DFT results

We ran PBE on antifluorite dilithium selenide (biaxial ε∥ = +1.5%, (110) plane) and found that its V/N is 18 Å^3/atom. Measurements on unstrained Li2Se (Fm-3m) find a volume of 18.05 Å³/atom (diffraction).

When 24R-ZnS [R3m] (-1% uniaxial strain along [0001]) is calculated with Stillinger-Weber (force field), the V/N is 20 Å^3/atom. In the lab, unstrained ZnS (4-layer polytype, P63mc) shows a volume of 19.81 Å³/atom (diffraction).

When YSc2Ga3N6 [C2/m] is calculated with PBEsol, the V/N is 11 Å^3/atom.

We ran LDA on hexagonal PbGe [P6_3mc, No. 186] (biaxial ε∥ = +0.75%, (11-20) plane) and found that its V/N is 30 Å^3/atom.